L12 TiCo3 in Pm-3m, +1.2% biaxial strain in the (110) plane | MS-B86bl (remark: doubtful) | DOS near E$_{F}$ (about ±0.2 eV): 0.786 states/eV per atom | mean magnitude of the group velocity on the Fermi surface: 2.730 10⁵ m/s | spin polarisation near the Fermi level: -92.32 % | maximum atom-resolved spin moment: 1.267 μ_B | E$_{strain}$: 2.800 meV/atom | average in-plane stress (σ$_{xx}$ + σ$_{yy}$)/2 (tensile > 0): 3.836 GPa
copper germanium telluride in Imm2, #44, -0.75% axial strain in the [001] direction | DFT-r2SCAN | a: 4.304 Å | cell parameter along the b axis: 12.67 Å | lattice parameter c: 5.887 Å | volumetric mass density: 6.024 g/cm3 | average nearest-neighbor distance ⟨d$_{NN}$⟩: 2.565 Å | shortest Ge–X distance (X in the first shell): 2.614 Å; vs expt.: Cu2GeTe3 (Imm2): a = 4.212 Å (X-ray powder diffraction, on the paper's own axes); unstrained Cu2GeTe3 (diamond type): density = 6.14 g/cm³ (experimental)
BaSn2Te3 in P-3m1 | DFT-PBEsol | mean atomic volume: 34.7 A^3/atom
SrMg$_{2}$H$_{6}$ in P$\bar{3}$1m, #162 | PET-MAD-S 1.6 (machine-learned potential) | isotropic shear modulus μ (Hill approximation): 21.55 GPa | VRH Young's modulus: 54.73 GPa | elastic modulus C$_{11}$: 80.82 GPa | elastic modulus C$_{12}$: 27.86 GPa | elastic modulus C$_{13}$: 25.06 GPa | elastic modulus C$_{33}$: 49.80 GPa
Pb$_{6}$S$_{3}$Se$_{2}$Te in C2/m, #12 | DFT-r2SCAN (remark: doubtful) | direction-averaged hole mass m$_{h}$ (harmonic mean): 0.147 m_0
ZrSn$_{2}$S$_{4}$Se$_{2}$ in Cm, #8 | DSH | calculated E$_{g}$: 1.34 eV
BaCaMgTe$_{3}$ in Cmcm, #63 | vdW-DF3-opt2 | mean atomic volume: 33.7 A^3/atom
RhSn$_{2}$ in I4/mcm, #140, (110) plane strained biaxially by +3%, remaining dimensions unchanged | DFT-PBEsol (remark: without LO-TO splitting) | highest phonon wavenumber at q = 0 (without LO–TO splitting): 198 1/cm
FeAl in Pm-3m | PBEsol+DMFT | largest long-lived d-shell local moment in the paramagnetic state: 0.592 μ_B | largest equal-time local magnetic moment of any d shell: 1.730 μ_B | QP mass enhancement: 1.732
MgHgZn$_{2}$Te$_{4}$ in P$\bar{4}$m2, #115 | DFT-PBEsol | calculated minimum direct band gap: 0.748 eV
Mg3ZnO4 in R-3m | DFT-r2SCAN | CBM effective mass: 0.37 m_0
ScCd$_{3}$AlO$_{6}$ in R3m, #160, P = 12 GPa | DFT-HSE06 | volumetric strain: -7.206 %
ordered Ga$_{0.2}$Al$_{0.8}$N in I$\bar{4}$, #82 | PBEsol+D3(BJ) (remark: doubtful) | direction-averaged hole mass m$_{h}$ (harmonic mean): 0.618 m_0
ordered YSb$_{0.25}$As$_{0.75}$ in Pm$\bar{3}$m, #221 | DFT-PBEsol | E$_{form}$: -1.46 eV/atom
Mg$_{6}$La$_{4}$CdAg in Fmm2, #42 | SevenNet-l3i5 (machine-learned potential) | E$_{form}$: -0.18 eV/atom
CaMgIn in P4/nmm, at 2 GPa | rMS-RPBEl | calculated E$_{g}$: 0.00 eV
VNi in P4/mmm, #123 | HISS | DOS near E$_{F}$ (about ±0.2 eV): 0.552 states/eV per atom | mean magnitude of the group velocity on the Fermi surface: 5.755 10⁵ m/s | isotropic shear modulus μ (Hill approximation): 96.83 GPa | VRH Young's modulus: 255.7 GPa | elastic modulus C$_{11}$: 473.5 GPa | elastic modulus C$_{12}$: 88.63 GPa
IrAuCu2 in R3m, on the lattice of NiAuCu2 | DFT-r2SCAN | average nearest-neighbor distance ⟨d$_{NN}$⟩: 2.497 Å | mean Ir-site bond distance (CN = 12): 2.688 Å
ScHfIr$_{2}$ in Cmmm, #65 | DFT-PBEsol | mean atomic volume: 16.7 A^3/atom
YSc$_{2}$Rh$_{3}$Ni$_{6}$ in C2/m, #12 | optB86b-vdW (remark: doubtful: it includes the strain energy of another functional's geometry) | E$_{form}$: -0.43 eV/atom
Cu$_{3}$Al$_{5}$ in Amm2, #38 | DFT-HSE06 | E$_{form}$: -0.09 eV/atom
Ba$_{2}$Bi$_{2}$O$_{2}$S$_{3}$ in C2/m, #12 | DFT-PBEsol | static relative permittivity: 40.6
Mg$_{4}$LaCd in P4/mmm, #123 | DFT-r2SCAN | mean atomic volume: 24.7 A^3/atom
cubic zirconium mononitride, -3% axial strain in the [111] direction | DFT-r2SCAN | a: 4.568 Å | volumetric mass density: 7.339 g/cm3 | average nearest-neighbor distance ⟨d$_{NN}$⟩: 2.284 Å | shortest Zr–X distance (X in the first shell): 2.284 Å | maximum first-shell Zr–neighbour separation r$_{max}$: 2.284 Å | mean transverse strain ε$_{trans}$: 0.897 %; vs expt.: unstrained ZrN (cubic, Fm-3m): a = 4.576 Å (combustion-synthesized powder); unstrained ZrN (fcc, Fm-3m): density = 7.09 g/cm³